First-principles data

CaAuAgGe2 [I-4m2], constrained to the CaAuCuGe2 lattice by r2SCAN meta-GGA (remark: without LO-TO splitting) → highest phonon wavenumber at q = 0 (without LO–TO splitting) 302 cm^-1
MgCdHgTe3 [P3m1] by PET-OMat-S (machine-learned potential) (remark: without LO-TO splitting) → highest phonon wavenumber at q = 0 (without LO–TO splitting) 244 cm^-1
CdMg2STe2 [C222] by r2SCAN meta-GGA (remark: without LO-TO splitting) → highest phonon wavenumber at q = 0 (without LO–TO splitting) 307 cm^-1
Ti5Ta [P-62m] by DFT (PBEsol) (remark: without LO-TO splitting) → highest phonon wavenumber at q = 0 (without LO–TO splitting) 274 cm^-1
Cs3TaS4 [I-43m], on the lattice of Tl3TaS4 by r2SCAN meta-GGA (remark: without LO-TO splitting) → highest phonon wavenumber at q = 0 (without LO–TO splitting) 433 cm^-1
In2Te5 [I4/m], ε_biax = -3% in the (001) plane by r2SCAN meta-GGA (remark: without LO-TO splitting) → highest phonon wavenumber at q = 0 (without LO–TO splitting) 193 cm^-1
L21 MnCo2Sn, under biaxial strain of +3% in the (001) plane, other dimensions fixed by HSE06 hybrid DFT (remark: doubtful; without LO-TO splitting) → highest phonon wavenumber at q = 0 (without LO–TO splitting) 205 cm^-1
Hf2CSi [P63/mmc] by DFT (PBEsol) (remark: without LO-TO splitting) → highest phonon wavenumber at q = 0 (without LO–TO splitting) 596 cm^-1
ZnReO3 [R-3], constrained to the ZnMnO3 lattice by SevenNet-0 (machine-learned potential) (remark: without LO-TO splitting) → highest phonon wavenumber at q = 0 (without LO–TO splitting) 703 cm^-1
Ti3MoRu2 [Cmmm] by DFT (PBEsol) (remark: without LO-TO splitting) → highest phonon wavenumber at q = 0 (without LO–TO splitting) 291 cm^-1
Cl [Cmce], P = 2 GPa by HSE06+D3 (remark: without LO-TO splitting) → highest phonon wavenumber at q = 0 (without LO–TO splitting) 553 cm^-1; vs lab value: Cl (Cmce) at ambient pressure: highest zone-centre phonon = 540 cm⁻¹ (15 K, Raman spectroscopy)
IrRhPt4Al6 [I4/mmm] by PET-OMat-S (machine-learned potential) (remark: without LO-TO splitting) → highest phonon wavenumber at q = 0 (without LO–TO splitting) 353 cm^-1
Ga3Al2AsSb4 [Imm2], -0.75% uniaxial deformation along [010] by DFT (PBEsol) (remark: without LO-TO splitting) → highest phonon wavenumber at q = 0 (without LO–TO splitting) 341 cm^-1
Mg2GaSi [Amm2], -0.75% uniaxial deformation along [100] by SevenNet-l3i5 (machine-learned potential) (remark: without LO-TO splitting) → highest phonon wavenumber at q = 0 (without LO–TO splitting) 288 cm^-1
Cs3K2LiSb2 [R-3m] by r2SCAN+D4 (remark: without LO-TO splitting) → highest phonon wavenumber at q = 0 (without LO–TO splitting) 461 cm^-1
L12 FePd3 by vdW-DF-cx (remark: without LO-TO splitting) → highest phonon wavenumber at q = 0 (without LO–TO splitting) 241 cm^-1